{"compound": "Rb3KCu2Sb2", "space_group": "Pm", "system": "uniaxial [100] strain of -1.2%", "method": "TASK", "calculated smallest direct gap [eV]": 1.947}
{"compound": "Ag3Cd2AsO6", "space_group": "C2/m", "method": "HSE12s", "calculated smallest direct gap [eV]": 1.654}
{"compound": "BaLiBi", "space_group": "P63/mmc", "system": "+5.4% shear strain between [0001] and [1-100]", "method": "HSE", "calculated smallest direct gap [eV]": 1.101, "hole mass (harmonic mean over directions) [m_e]": 0.179, "energy relative to the unstrained cell [meV/atom]": 6.865, "shear stress [GPa]": 1.329}
{"compound": "MgZnSn2P4O16", "space_group": "C2/m", "method": "DD-PBE0", "calculated smallest direct gap [eV]": 6.443}
{"compound": "paraelectric barium aluminate", "method": "B3PW91", "calculated smallest direct gap [eV]": 6.132, "lab value": "BaAl2O4 (P63): optical gap 6.5 eV (roughly, at 10 K, by ultraviolet excitation spectroscopy, on a powder)"}
{"compound": "CsMg2Zn2As3", "space_group": "Pmmm", "method": "HSE", "calculated smallest direct gap [eV]": 1.456}
{"compound": "C2N2Se3", "space_group": "Pnma", "system": "at a pressure of 1 GPa", "method": "r²SCAN+D4", "calculated smallest direct gap [eV]": 2.190}
{"compound": "Mg2GeSiO6", "space_group": "Cc", "system": "uniaxial [001] strain of +1.2%", "method": "GGA-PBEsol", "calculated smallest direct gap [eV]": 3.400}
{"compound": "CS2 (carbon disulfide)", "space_group": "Pbcn", "system": "at a pressure of 1.5 GPa", "method": "r²SCAN0", "calculated smallest direct gap [eV]": 4.391}
{"compound": "CO2 (carbon dioxide)", "space_group": "P42/mnm", "method": "DD-r²SCANH", "calculated smallest direct gap [eV]": 12.33}
{"compound": "NaInCr2O8", "space_group": "C2/m", "system": "lattice fixed to that of NaGaCr2O8", "method": "HSE", "calculated smallest direct gap [eV]": 3.954}
{"compound": "Ag2CdSiS3Te", "space_group": "Cm", "system": "+2.4% biaxial strain in the (001) plane, other dimensions held", "method": "r²SCAN", "calculated smallest direct gap [eV]": 1.010}
{"compound": "KNiO6I", "space_group": "P312", "system": "+2.4% uniaxial strain along [0001]", "method": "RS-DDH", "calculated smallest direct gap [eV]": 3.619, "median energy of the optical transitions [eV]": 6.941}
{"compound": "Cs2YScSe4", "space_group": "P-3m1", "system": "(11-20) biaxial strain, ε = +2.4%", "method": "HSE", "calculated smallest direct gap [eV]": 2.979, "energy relative to the unstrained cell [meV/atom]": 8.406, "mean in-plane stress, positive in tension [GPa]": 1.810}
{"compound": "SrAg2SnS4", "space_group": "I222", "system": "uniaxial [010] strain of -1.6%", "method": "GGA-PBEsol", "remark": "doubtful: the gap is so narrow that the bands may be crossed or inverted", "calculated smallest direct gap [eV]": 0.590}
{"compound": "wurtzite cadmium selenide", "system": "+2.4% [1-100] uniaxial strain, lateral dimensions fixed", "method": "HSE", "calculated smallest direct gap [eV]": 1.448, "hole mass (harmonic mean over directions) [m_e]": 0.331, "energy relative to the unstrained cell [meV/atom]": 3.716, "uniaxial stress, positive in tension [GPa]": 1.708, "lab value": "unstrained CdSe (P63mc): band gap 1.7 eV (bulk), hole mass 0.6 m_e"}